- orthorhombic caesium lead bromide (#62): PBE mean atomic volume 42.0 Å^3/atom; vs experiment: volume 39.66 Å³/atom (293 K, diffraction)
- Sn (Pm-3m): PBEsol mean atomic volume 28.0 Å^3/atom; vs experiment: Sn (I41/amd): volume 27.06 Å³/atom (298 K, diffraction)